Computed values

Experimentally, HfTiO4 (orthorhombic alpha-PbO2 type, disordered, Pbcn) has a formation enthalpy of -2034 kJ/mol, or -3.513 eV/atom (powder, 298 K, oxide-melt solution calorimetry with tabulated oxide enthalpies). We ran r2SCAN on HfTiO4 [P21/m, No. 11] and found that its E_f is -3.58 eV atom⁻¹.
When Sn2Si3Ge5 [R3m] is calculated with PET-OMAD-S (machine-learned potential) (remark: without LO-TO splitting), the highest optical phonon frequency at Γ is 377 cm^-1.
When an ultrathin sheet of MoSe2 (biaxially strained in plane by -1%) is calculated with GFN1-xTB (tight binding), the strain energy Es is 1.944 meV atom⁻¹ and the average in-plane stress (tensile positive) is -0.962 N/m.
We ran PBE on SrHfC4 [C2/m, No. 12] (remark: without LO-TO splitting) and found that its highest optical phonon frequency at Γ is 1591 cm^-1.
When Ge3Si [P3m1, No. 156] (+1.5% (0001) biaxial strain, out-of-plane dimension fixed) is calculated with Tersoff (force field), the lowest zone-centre optic mode frequency (negative when imaginary) is 72.61 cm^-1.
In the lab, SiO2 (P3221) shows a bulk modulus of 36.5 GPa (quartz). When α-quartz SiO2 [P3221] is calculated with non-SCC DFTB (tight binding), the compression modulus is 25 GPa.
When α-BiI [C2/m] (started as C2/m (form 2)) is calculated with AM05 (remark: doubtful: it includes the strain energy of another functional's geometry), the E_f is -0.43 eV atom⁻¹.
When AuAsS [Pnma] is calculated with PBE, the mean density of states in a window of roughly ±0.4 eV centred on EF is 0.190 states/eV per atom.
We ran SevenNet-0 (machine-learned potential) on Li4FeF7 [F-43m, No. 216] and found that its lowest zone-centre optic mode frequency (negative when imaginary) is 80.04 cm^-1.
When ZrTaSi2 [P4/mmm] is calculated with PBEsol, the ΘD (elastic) is 354.4 K.
When SiGe [C2/m, No. 12] (+1.5% (100) biaxial strain) is calculated with GFN1-xTB (tight binding) (remark: doubtful: the gap is so narrow that the bands may be inverted), the hole conductivity effective mass (directional harmonic mean) is 0.157 m_e.
We ran LDA on WO2F2 [Pmc21, No. 26] (-2% (100) biaxial strain) and found that its electron band mass is 0.49 m_e.
We ran PBEsol on CoAgSn8 [C222, No. 21] and found that its mass per unit volume is 7.960 g/cm3, its average nearest-neighbor distance is 2.683 Å, its lattice parameter a is 6.421 Å, its lattice parameter b is 11.35 Å, its c is 6.392 Å and its average distance from the Ag site to its 8 nearest neighbors is 2.883 Å.
When GeSi2N4 [Pm] (-2.25% biaxial strain in the (010) plane, other dimensions held) is calculated with GFN1-xTB (tight binding), the theoretical direct gap Eg,dir is 4.803 eV.
We ran PBEsol on LiScCo4Se8 [F-43m] and found that its theoretical energy band gap is 0.55 eV.
We ran PBE+D3(BJ) on AuP2SbSe6 [C2, No. 5] (remark: doubtful) and found that its hole conductivity effective mass (directional harmonic mean) is 0.665 m_e.
We ran rev-vdW-DF2 on SnGe3Se4 [Pm, No. 6] (+3% (001) biaxial strain) and found that its maximum first-shell bond length around tin is 2.807 Å and its lattice strain perpendicular to the (001) planes is -1.420 %.
When an ultrathin sheet of HfSnS4 is calculated with PBEsol, the IP is 6.50 eV.
We ran PBE on Pt2Cd3Sn [R3m] and found that its mass per unit volume is 10.45 g/cm3, its average nearest-neighbor distance is 2.764 Å, its lattice parameter a is 4.566 Å, its c is 22.35 Å and its average distance from the Cd site to its 4 nearest neighbors is 2.814 Å.
We ran PET-OMAD-S (machine-learned potential) on Mo4AlC3 [P63/mmc, No. 194] (+3% [11-20] uniaxial strain) and found that its average volume per atom is 11.8 Å³ per atom.
We ran r²SCAN+SOC on MgSnSiO5 [Amm2] and found that its average volume per atom is 11.1 Å³ per atom.
When In2GaAlO6 [Cm] is calculated with MACE-MPA-0+D3(BJ) (machine-learned potential) (remark: without LO-TO splitting), the highest optical phonon frequency at Γ is 741 cm^-1.
Measurements on unstrained Si3N4 (c (cubic), Fd-3m) find a band gap of 4.8 eV. We ran HSE06@PBE on beta-Si3N4 [P63/m] (+1.2% uniaxial strain along [1-100]) and found that its theoretical direct gap Eg,dir is 5.975 eV.
When Zn2Sc3AlO8 [R-3m, No. 166] (+2% (0001) biaxial strain) is calculated with PBEsol, the strain energy Es is 8.648 meV atom⁻¹ and the direction-averaged in-plane stress σip (positive for tension) is 6.263 GPa.
When YAlAs2 [P4/mmm, No. 123] is calculated with PBEsol (remark: doubtful), the mean density of states in a window of roughly ±0.2 eV centred on EF is 0.262 states/eV per atom.
We ran HSE06@PBE on La3LuO6 [P3m1, No. 156] and found that its theoretical direct gap Eg,dir is 5.973 eV.
When Pt2GeSi [Pmc21] is calculated with PBE, the maximum first-shell bond length around silicon is 2.994 Å.
We ran PET-MAD-S 1.6 (machine-learned potential) on L21 NbRu2Al and found that its E_f is -0.76 eV atom⁻¹.
When Pt3NiGe2Si2 [Pm] (+1.6% biaxial strain in the (010) plane, other dimensions held) is calculated with SevenNet-0 (machine-learned potential), the strain energy Es is 7.729 meV atom⁻¹ and the direction-averaged in-plane stress σip (positive for tension) is 4.782 GPa.
We ran revPBE on LaMnAu2 [P4/mmm, No. 123] (+1% (001) biaxial strain) and found that its mean density of states in a window of roughly ±0.2 eV centred on EF is 0.673 states/eV per atom, its average Fermi velocity is 4.290 10⁵ m/s, its spin polarisation near the Fermi level is -27.43 % and its largest on-site spin moment is 3.929 μ_B.
When unstrained Li2O (Fm-3m) is measured, the volume is 8.19 Å³/atom (diffraction). We ran PET-MAD-S 1.6 (machine-learned potential) on antifluorite Li2O (+2% (111) biaxial strain) and found that its average volume per atom is 8.2 Å³ per atom.
When Al4SbP3 [P-43m, No. 215] (+2% [001] uniaxial strain) is calculated with PBE, the strain energy Es is 2.237 meV atom⁻¹ and the uniaxial stress σ (positive in tension) is 1.564 GPa.